With DFT (r2SCAN), we obtain for Ta₆CN₂ in P312 ((101̄0) in-plane biaxial strain of +0.8%) a c lattice constant of 4.962 Å, a D_calc of 15.27 g cm⁻³, an average nearest-neighbor distance ⟨d_NN⟩ of 2.166 Å, a shortest bond length from C to its first coordination sphere of 2.171 Å, a longest C–X distance (X = first-shell neighbor) of 2.187 Å and an out-of-plane strain normal to (101̄0) of -0.568 %.
Calculations on TaFeBa₂O₆ in P4/mmm (opposite spins on successive (100) layers) with DFT-PBE yield a c lattice constant of 8.061 Å, a D_calc of 7.272 g cm⁻³ and an average nearest-neighbor distance ⟨d_NN⟩ of 2.163 Å.
With DFT-PBE, we obtain for Cs2LaTa2O8 in P4/mmm (-1.6% uniaxial strain along [100]) a c lattice constant of 15.51 Å, a D_calc of 6.353 g cm⁻³, an average nearest-neighbor distance ⟨d_NN⟩ of 2.310 Å, a shortest bond length from Cs to its first coordination sphere of 3.239 Å, a longest Cs–X distance (X = first-shell neighbor) of 3.346 Å and a mean transverse strain ε_trans of 0.302 %.
Calculations on AlBAs₂ in P3̄m1 with PBE+D3(BJ) (remark: doubtful) yield a c lattice constant of 13.97 Å.
Calculations on high quartz (SiO₂) ((101̄0) in-plane biaxial strain of +2%) with DFT (r2SCAN) yield a c lattice constant of 5.655 Å, a D_calc of 2.388 g cm⁻³, an average nearest-neighbor distance ⟨d_NN⟩ of 1.616 Å, a shortest bond length from O to its first coordination sphere of 1.614 Å, a longest O–X distance (X = first-shell neighbor) of 1.622 Å and an out-of-plane strain normal to (101̄0) of -2.075 %. Measurements on unstrained SiO2 (high quartz (hexagonal, called α in source), P6222) find a density of 2.533 g/cm³ (high-temperature form). Measurements on unstrained SiO2 (β-quartz, P6222) find a = 5.02, c = 5.48 Å (single crystal, high-temperature phase, stable above 573 C).
Calculations on Y₂AgGe₂ in P4/mbm ((100) in-plane biaxial strain of +1%) with DFT-PBE yield a c lattice constant of 4.318 Å, a D_calc of 6.474 g cm⁻³, an average nearest-neighbor distance ⟨d_NN⟩ of 2.764 Å, a shortest bond length from Ag to its first coordination sphere of 2.793 Å, a longest Ag–X distance (X = first-shell neighbor) of 2.846 Å and an out-of-plane strain normal to (100) of -0.853 %.
With DFT (LDA), we obtain for ZrS in P4/nmm ((001) in-plane biaxial strain of -2.25%) (remark: doubtful) a c lattice constant of 5.513 Å, an average nearest-neighbor distance ⟨d_NN⟩ of 2.555 Å, a shortest bond length from Zr to its first coordination sphere of 2.555 Å, a longest Zr–X distance (X = first-shell neighbor) of 2.781 Å and an out-of-plane strain normal to (001) of 2.622 %. In experiments on unstrained ZrS (tetragonal, P4/nmm), a = 3.55, c = 6.31 Å.
With DFT (r2SCAN), we obtain for Pb₃AgLa₅ in P6₃/mcm ((101̄0) in-plane biaxial strain of +0.8%) a c lattice constant of 7.060 Å, a D_calc of 7.981 g cm⁻³, an average nearest-neighbor distance ⟨d_NN⟩ of 3.306 Å, a shortest bond length from La to its first coordination sphere of 3.180 Å, a longest La–X distance (X = first-shell neighbor) of 3.695 Å and an out-of-plane strain normal to (101̄0) of -0.670 %. Experiment gives unstrained Pb3AgLa5 (P63/mcm) a = 9.773, c = 6.89 Å (powder X-ray diffraction).
With rev-vdW-DF2, we obtain for GaN in P6₃/mmc (external pressure of 1.5 GPa) (remark: doubtful) a c lattice constant of 6.723 Å.
With DFT-PBEsol, we obtain for Ba₃SiS in P3m1 (external pressure of 2 GPa) (remark: doubtful) a c lattice constant of 8.120 Å and an average distance from the Ba site to its first coordination shell of 3.466 Å.
With DFT-PBE, we obtain for InGa2Bi3 in P3m1 (+2.25% biaxial strain in the (10-10) plane) a c lattice constant of 11.71 Å, a D_calc of 6.659 g cm⁻³, an average nearest-neighbor distance ⟨d_NN⟩ of 2.845 Å, a shortest bond length from Bi to its first coordination sphere of 2.826 Å, a longest Bi–X distance (X = first-shell neighbor) of 2.997 Å and an out-of-plane strain normal to (101̄0) of -1.758 %.
Calculations on hcp Cd in P63/mmc (+1.5% uniaxial strain along [11-20]) with DFT-PBEsol yield a c lattice constant of 5.270 Å, a D_calc of 8.933 g cm⁻³, an average nearest-neighbor distance ⟨d_NN⟩ of 3.011 Å, a shortest bond length from Cd to its first coordination sphere of 3.011 Å, a longest Cd–X distance (X = first-shell neighbor) of 3.175 Å and a mean transverse strain ε_trans of -0.452 %. In the lab, unstrained Cd (P63/mmc) shows a density of 8.64 g/cm³ (given as specific gravity). In the lab, unstrained Cd (hexagonal, P63/mmc) shows a = 2.98, c = 5.62 Å.
Calculations on CeLaH₆ in R3̄m ((112̄0) in-plane biaxial strain of -3.6%) with DFT-PBEsol yield a c lattice constant of 18.17 Å, a D_calc of 6.213 g cm⁻³, an average nearest-neighbor distance ⟨d_NN⟩ of 2.218 Å, a shortest bond length from H to its first coordination sphere of 2.179 Å, a longest H–X distance (X = first-shell neighbor) of 2.745 Å and an out-of-plane strain normal to (112̄0) of 2.455 %.
With DFT (r2SCAN), we obtain for Hf₂CN in R3̄m ((112̄0) in-plane biaxial strain of +3%) a c lattice constant of 16.34 Å, a D_calc of 12.69 g cm⁻³, an average nearest-neighbor distance ⟨d_NN⟩ of 2.300 Å, a shortest bond length from C to its first coordination sphere of 2.293 Å, a longest C–X distance (X = first-shell neighbor) of 2.328 Å and an out-of-plane strain normal to (112̄0) of -1.397 %.
With PBE+D3(BJ), we obtain for ReMoS₂Se₂ in P6̄m2 (+0.75% [112̄0] uniaxial strain) a c lattice constant of 12.48 Å, a D_calc of 7.746 g cm⁻³, an average nearest-neighbor distance ⟨d_NN⟩ of 2.466 Å, a shortest bond length from Mo to its first coordination sphere of 2.402 Å, a longest Mo–X distance (X = first-shell neighbor) of 2.407 Å and a mean transverse strain ε_trans of -0.168 %.
With DFT-PBEsol, we obtain for defect chalcopyrite Al₂HgSe₄ ((110) in-plane biaxial strain of +1.5%) a c lattice constant of 10.94 Å, a D_calc of 5.232 g cm⁻³, an average nearest-neighbor distance ⟨d_NN⟩ of 2.449 Å, a shortest bond length from Se to its first coordination sphere of 2.410 Å, a longest Se–X distance (X = first-shell neighbor) of 2.672 Å and an out-of-plane strain normal to (110) of -0.945 %. Measurements on Al2HgSe4 (spinel, Fd-3m) find a density of 6.06 g/cm³ (metastable high-pressure phase, X-ray density). Measurements on unstrained Al2HgSe4 (I-4) find c = 10.74 Å.
Calculations on AgNi2Al in P3m1 (-2.4% biaxial strain in the (10-10) plane) with DFT-PBE yield a c lattice constant of 8.162 Å, a D_calc of 7.863 g cm⁻³, an average nearest-neighbor distance ⟨d_NN⟩ of 2.491 Å, a shortest bond length from Al to its first coordination sphere of 2.416 Å, a longest Al–X distance (X = first-shell neighbor) of 2.781 Å and an out-of-plane strain normal to (101̄0) of 2.544 %.
Calculations on Hg₃B₂Ge₃C₂ in P6̄m2 with DFT-PBEsol (remark: doubtful) yield a c lattice constant of 14.86 Å and an average distance from the Hg site to its first coordination shell of 2.600 Å.
With DFT-PBEsol, we obtain for Al₂Ga in I4/mmm (-1.6% [100] uniaxial strain) (remark: doubtful: the k-mesh, or the interpolation on it, may be too coarse) a c lattice constant of 11.73 Å, a D_calc of 4.145 g cm⁻³, an average nearest-neighbor distance ⟨d_NN⟩ of 2.827 Å, a shortest bond length from Ga to its first coordination sphere of 2.846 Å, a longest Ga–X distance (X = first-shell neighbor) of 2.935 Å and a mean transverse strain ε_trans of 0.488 %.
Calculations on tetragonal TiPbO₃ in P4mm ((110) in-plane biaxial strain of +3%) with DFT-PBEsol (remark: doubtful) yield a c lattice constant of 4.316 Å. In the lab, unstrained TiPbO3 (tetragonal, P4mm) shows a = 3.902, c = 4.147 Å.
With DFT (r2SCAN), we obtain for CsKH₆HfO₆ in R3 (remark: doubtful) a c lattice constant of 12.57 Å and an average nearest-neighbor distance at the 6-coordinate Hf site of 2.089 Å.
Calculations on NiCo₂Mn in P4mm with DFT-PBE (remark: doubtful) yield a c lattice constant of 7.072 Å.
Calculations on α-GeTe in R3m with DFT-PBE (remark: doubtful) yield a c lattice constant of 10.93 Å. As measured, it has a = 4.17, c = 10.71 Å (rhombohedral).
With rVV10, we obtain for BN in P6₃/mmc (remark: doubtful) a c lattice constant of 6.691 Å. In experiments on BN (P63/mmc), a = 2.504, c = 6.661 Å (hexagonal (layered)).
Calculations on AlRu₂Ta in P4/mmm (-0.75% [100] uniaxial strain) with DFT-PBE yield a c lattice constant of 6.106 Å, a D_calc of 11.54 g cm⁻³, an average nearest-neighbor distance ⟨d_NN⟩ of 2.667 Å, a shortest bond length from Ru to its first coordination sphere of 2.658 Å, a longest Ru–X distance (X = first-shell neighbor) of 3.123 Å and a mean transverse strain ε_trans of 0.192 %.
With DFT-PBE, we obtain for TaBiCs₄Cl₁₂ in R3̄m ((0001) in-plane biaxial strain of +1%) (remark: doubtful) a c lattice constant of 38.27 Å.
With DFT-PBE, we obtain for chalcopyrite CuInS2 in I-42d (-3% biaxial strain in the (100) plane) a c lattice constant of 10.90 Å, a D_calc of 4.714 g cm⁻³, an average nearest-neighbor distance ⟨d_NN⟩ of 2.359 Å, a shortest bond length from In to its first coordination sphere of 2.502 Å, a longest In–X distance (X = first-shell neighbor) of 2.508 Å and an out-of-plane strain normal to (100) of 3.857 %. In experiments on unstrained CuInS2 (chalcopyrite, I-42d), a = 5.52, c = 11.06 Å and the density is 4.75 g/cm³.
With DFT (r2SCAN), we obtain for Al₂BiLaO₆ in I4̄2m (+1.5% [100] uniaxial strain) a c lattice constant of 7.573 Å, a D_calc of 7.594 g cm⁻³, an average nearest-neighbor distance ⟨d_NN⟩ of 2.020 Å, a shortest bond length from La to its first coordination sphere of 2.513 Å, a longest La–X distance (X = first-shell neighbor) of 2.864 Å and a mean transverse strain ε_trans of -0.338 %.
Calculations on MnCuRbS₂ in I4̄m2 ((100) in-plane biaxial strain of +0.5%) with DFT-PBEsol yield a c lattice constant of 13.49 Å, a D_calc of 4.378 g cm⁻³, an average nearest-neighbor distance ⟨d_NN⟩ of 2.568 Å, a shortest bond length from Cu to its first coordination sphere of 2.355 Å, a longest Cu–X distance (X = first-shell neighbor) of 2.361 Å and an out-of-plane strain normal to (100) of -0.244 %.
Calculations on NiFe₅O₈ in R3̄m ((101̄0) in-plane biaxial strain of -1.5%) with DFT-PBE (remark: not the ground state; doubtful) yield a c lattice constant of 14.20 Å, a D_calc of 5.672 g cm⁻³, an average nearest-neighbor distance ⟨d_NN⟩ of 1.922 Å, a shortest bond length from Fe to its first coordination sphere of 1.897 Å, a longest Fe–X distance (X = first-shell neighbor) of 1.979 Å and an out-of-plane strain normal to (101̄0) of 1.919 %.
Calculations on GaInPAs in R3m (-0.75% [112̄0] uniaxial strain) with DFT-PBE yield a c lattice constant of 20.30 Å, a D_calc of 4.824 g cm⁻³, an average nearest-neighbor distance ⟨d_NN⟩ of 2.457 Å, a shortest bond length from In to its first coordination sphere of 2.550 Å, a longest In–X distance (X = first-shell neighbor) of 2.671 Å and a mean transverse strain ε_trans of 0.178 %.
With DFT-PBE, we obtain for stannite-type SnZnCu₂Se₄ ((100) in-plane biaxial strain of +1%) a c lattice constant of 11.64 Å, a D_calc of 5.400 g cm⁻³, an average nearest-neighbor distance ⟨d_NN⟩ of 2.470 Å, a shortest bond length from Zn to its first coordination sphere of 2.512 Å, a longest Zn–X distance (X = first-shell neighbor) of 2.512 Å and an out-of-plane strain normal to (100) of -1.237 %. Measurements on unstrained SnZnCu2Se4 (stannite, I-42m) find a = 5.688, c = 11.341 Å (300 K) and a density of 5.67 g/cm³ (298 K).